DFT results

compound, space group, case, theory, remark, result, expt.
MnAu3, Cmmm, -, PW91, not the ground state, magnetic moment 1.06 μB/atom, -
IrCo2, "P-3m1, No. 164", -, DFT-PBEsol, -, formation energy 0.09 eV per atom, -
WReO6, -, isolated sheet, DFT-PBEsol, doubtful, electron work function 5.88 eV, -
PbBi2TiO6, "R32, No. 155", under 6 GPa pressure, r²SCAN+rVV10, -, "calculated direct gap E_g,dir 0.864 eV", -
H4MgCdO4, -, "isolated sheet, under an in-plane biaxial strain of +4%", DFT-PBEsol, doubtful, reciprocal of the direction-averaged inverse hole effective mass 1.131 m0, -
NiTi2S2Se2, "Cm, No. 8", -1% [100] uniaxial strain, PET-OMat-S (machine-learned potential), -, strain energy 0.632 meV atom⁻¹; applied uniaxial stress (σ > 0 for tension) -1.156 GPa, -
In2PSb, "P3m1, No. 156", under 1 GPa pressure, DFT (LDA), -, a 4.293 Å; c lattice constant 7.109 Å; density 5.596 g/cm3; mean NN distance 2.581 Å; distance from phosphorus to the closest atom in its first coordination shell 2.515 Å; longest P bond length in the first coordination shell 2.583 Å, -
Al4P3As, "Cm, No. 8", (001) in-plane biaxial strain of +2.4%, DFT-r2SCAN, -, calculated band gap E_g 1.64 eV, -
TiMoRu3Co3, "P4mm, No. 99", under 6 GPa pressure, PET-MAD-S 1.6 (machine-learned potential), -, volume 12.4 Å³/atom, -
TiSe2, -, "isolated sheet, under an in-plane biaxial strain of -3%", DFT-r2SCAN, without LO-TO splitting, highest phonon wavenumber at q = 0 (without LO–TO splitting) 332 cm⁻¹, -
Li3VO4, "Pmn21, No. 31", (001) in-plane biaxial strain of -0.75%, PET-OMat-S+D3(BJ) (machine-learned potential), -, volume 10.4 Å³/atom, unstrained Li3VO4 (Pmn21): volume 10.65 Å³/atom (diffraction)
ScNb3Al12, "P4mm, No. 99", -, MACE-MPA-0 (machine-learned potential), -, C44 82.15 GPa, -